crystal; symmetry; system; functional; remark; result; observed
trigonal ordered In0.5Ga0.5P; P3m1; (0001)-plane biaxial strain: -1.6%; PBE+D3; without LO-TO splitting; highest zone-center phonon frequency 360 cm⁻¹; unstrained In0.5Ga0.5P (alloy, F-43m): highest zone-centre phonon = 372 cm⁻¹ (infrared transmission)
orthorhombic hafnium silicate; Cmmm; -; GW (G0W0 from LDA); -; calculated smallest direct gap 4.115 eV; -
TiVO4; Pmc21; -; HSE06; -; net magnetic moment 0.2 μB per atom; -
fluorite-type cobalt disilicide; -; -; PBEsol; -; "density of states within about 0.2 eV of the Fermi level 0.339 states/eV per atom; mean Fermi velocity 7.527 10⁵ m/s; shear modulus (Hill average) 72.99 GPa; Young's modulus (Hill average) 194.6 GPa; elastic constant C11 262.3 GPa; elastic constant C12 160.8 GPa"; Young's modulus = 160 GPa, C11 = 225 GPa (single crystal, 298 K, ultrasonic), C12 = 138 GPa (single crystal, 298 K, ultrasonic)
tetragonal Ag2PbSnTe4; I-4; -; PBEsol; -; "density 6.140 g/cm³; mean distance to the nearest neighbour 2.802 Å; lattice constant a 6.512 Å; lattice constant c 13.42 Å; mean distance from the Ag site to its 4 nearest neighbours 2.763 Å"; -
NbCr4MoC6; P-6m2; -; PET-OMat-S (machine-learned potential); without LO-TO splitting; highest zone-center phonon frequency 727 cm⁻¹; -
trigonal ordered Ge0.875Si0.125; P3m1; -; r2SCAN; -; "shear modulus (Hill average) 57.57 GPa; Young's modulus (Hill average) 137.5 GPa; elastic constant C11 159.1 GPa; elastic constant C12 40.24 GPa; elastic constant C13 24.77 GPa"; -
trigonal In2Al4N3Sb3; P3m1; at 4 GPa; r2SCAN+rVV10; -; density of states within about 0.4 eV of the Fermi level 0.248 states/eV per atom; -
monoclinic SbAl5PAs5; Cm; -; LDA; doubtful: it includes the strain energy of another functional's geometry; formation energy -0.3 eV per atom; -
trigonal ordered Hg0.5Zn0.5S; P3m1; -; PBE; -; calculated smallest direct gap 0.362 eV; -
hexagonal WSiC2; P6_3mc; -3.6% biaxial strain in (10-10), no Poisson relaxation; PET-MAD-S 1.6 (machine-learned potential); -; "energy relative to the unstrained cell 60.59 meV/atom; mean in-plane stress, positive in tension -25.74 GPa"; -
Ta3FeS6; P6322; -1.5% uniaxial strain along [0001]; PBE; -; net magnetic moment 0.0 μB per atom; -
monoclinic silver plumbite; C2/c; -3% strain applied along the [100] axis; WC; -; mean electron effective mass 0.44 electron masses; -
ScYAl2O6; P-3m1; at 5 GPa; LDA; -; hole mass (harmonic mean over directions) 1.093 m_e; -
orthorhombic WTeO6; Pmma; -; PBEsol; -; density of states within about 0.4 eV of the Fermi level 0.070 states/eV per atom; -
cubic sodium hydride; Fm-3m; (001)-plane biaxial strain: -1%; HSE06@PBE; -; calculated smallest direct gap 5.849 eV; -
orthorhombic Nb3MoO8; C222; -0.75% strain applied along the [001] axis; PBEsol; -; "longest distance from O to its first shell of neighbours 2.171 Å; mean transverse strain 0.265 %"; -
rock-salt neodymium monosulfide; -; uniaxially strained by +2.4% along [001], zero transverse strain; SCAN; -; "density of states within about 0.2 eV of the Fermi level 1.243 states/eV per atom; mean Fermi velocity 2.274 10⁵ m/s; spin polarisation near the Fermi level 75.34 %; largest spin moment on one atom 2.945 μB"; -
wurtzite aluminum phosphide; P6_3mc; -; HSE06; -; calculated band gap 2.8 eV; AlP (F-43m): band gap = 2.45 eV (300 K, indirect)
monoclinic HfMoO4; P2_1/c; -; SevenNet-0 (machine-learned potential); -; volume 13 Å³ per atom; -
orthorhombic ordered In0.5Ga0.5P0.5As0.5; Pmm2; -1.2% strain applied along the [010] axis; PBE0; -; calculated smallest direct gap 1.603 eV; -
zinc-blende gallium nitride; F-43m; +0.75% strain applied along the [001] axis; LDA; -; hole mass (harmonic mean over directions) 0.354 m_e; unstrained GaN (wurtzite, P63mc): hole mass = 0.8 m_e
SnPbSi3Ge5; P1; -; HSE06; -; calculated smallest direct gap 0.984 eV; -
SrCaZr2O6; P4/mmm; -; HSE06@PBE; -; calculated band gap 5.2 eV; -